Computed values

formula, space group, system, method, remark, result, expt.
GaAl3Sb4, Pmm2, -, PBEsol, -, E_f 0.13 eV atom⁻¹, -
In3 Y1, "Pm-3m, #221", at the lattice parameters of YTl3, r²SCAN, -, Poisson's ratio (Hill) 0.297; isotropic aggregate VP 3.188 km s⁻¹; polycrystalline transverse sound velocity 1.714 km s⁻¹; Debye temperature derived from elastic moduli 191.1 K, -
Re1 S8 Ti1 W2, "P3m1, #156", +1% axial strain in the [11-20] direction, PBE+D3(BJ), -, ΔE vs. the undeformed cell 0.640 meV atom⁻¹; uniaxial normal stress (compression negative) 1.390 GPa, -
B2 Si1 V5, "I4/mcm, #140", biaxially strained by +1% in the (001) plane, PBEsol, -, N(E) within ~0.4 eV of EF 0.493 states/eV per atom; ΔE vs. the undeformed cell 3.525 meV atom⁻¹; mean in-plane stress (negative in compression) 5.162 GPa, -
Pb3SSe2, P-3m1, -, LDA, -, lowest zone-centre optic mode frequency (negative when imaginary) -96.19 cm^-1, -
boron antimonide (BSb), "Pm-3m, #221", -, PBE, -, mean atomic volume 16.4 Å³ per atom, -
Ba2 O6 Ti1 Zr1, "P4/mmm, #123", biaxially strained by +2.4% in the (001) plane, r²SCAN+SOC, -, ΔE vs. the undeformed cell 16.43 meV atom⁻¹; mean in-plane stress (negative in compression) 7.573 GPa, -
CdI2-type platinum diselenide, -, +0.75% [1-100]/[0001] shear strain, rVV10, -, N(E) within ~0.2 eV of EF 0.235 states/eV per atom; ΔE vs. the undeformed cell 0.113 meV atom⁻¹; shear stress τ 0.212 GPa, -
N3 Nb2 Ta4, "C2/m, #12", -, MACE-MPA-0 (machine-learned potential), -, mean atomic volume 13.7 Å³ per atom, -
Ge2 N8 Si3 Sn1, "Pm, #6", pressure: 5 GPa, r²SCAN, -, maximum distance from Si to its first-shell neighbors 1.793 Å; relative change in volume ΔV/V0 -2.939 %, -
In8P3As5, Amm2, -, SCAN, -, calculated lowest direct band-gap energy E_dir 0.218 eV, -
Al2 Ga1 In1 N4, "Pm, #6", -, PBE, -, calculated lowest direct band-gap energy E_dir 1.674 eV, -
3R-MoSSe, "R3m, #160", -, optB88-vdW, -, mean atomic volume 19.9 Å³ per atom, -
Zn3Cd3STe5, Pmmm, -, MACE-MPA-0 (machine-learned potential), -, mean atomic volume 25.4 Å³ per atom, -
Ru1 Si1 V1, "F-43m, #216", -, r²SCAN, -, N(E) within ~0.2 eV of EF 1.433 states/eV per atom; average band velocity magnitude at EF 2.395 10⁵ m/s, -
S1 Se1 W1, "P-3m1, #164", -2.4% axial strain in the [1-100] direction, PBE+D3(BJ), -, calculated band gap 0.72 eV, "S1 Se1 W1 (P3m1): optical gap 1.84 eV (film, 1 layer, photoluminescence band centre)"
KCuIn, F-43m, on the lattice of KPtIn, PBE, -, average nearest-neighbor distance 3.025 Å; mean distance between the copper site and the 8 closest atoms 3.025 Å, -
S3 Te1 Zr2, "R-3m, #166", -, SevenNet-l3i5 (machine-learned potential), without LO-TO splitting, maximum zone-center phonon frequency (no LO-TO splitting) 312 cm^-1, -
ordered inverse spinel magnesium orthotitanate, -, biaxially strained by -3% in the (001) plane, AM05, -, mean atomic volume 10.5 Å³ per atom, -
GaAl2N2As, I-4m2, -, LDA, -, mean atomic volume 13.8 Å³ per atom, -
GeSn3Zn2O6, P4mm, -, r²SCAN+rVV10, doubtful, CBM effective mass 1.53 m0, -
germanium monosulfide (GeS), "R3m, #160", biaxially strained by -4.5% in the (0001) plane, PBEsol, -, ΔE vs. the undeformed cell 30.15 meV atom⁻¹; mean in-plane stress (negative in compression) -4.646 GPa, -
N4 Nb3 Ta1, "P-6m2, #187", -0.75% axial strain in the [0001] direction, PET-OMAD-S (machine-learned potential), -, mean atomic volume 10.6 Å³ per atom, -
Al3 Ga2 N7 Sc2, "Cm, #8", biaxially strained by -1.2% in the (001) plane, PET-OMAD-S+D3(BJ) (machine-learned potential), -, mean atomic volume 9.1 Å³ per atom, -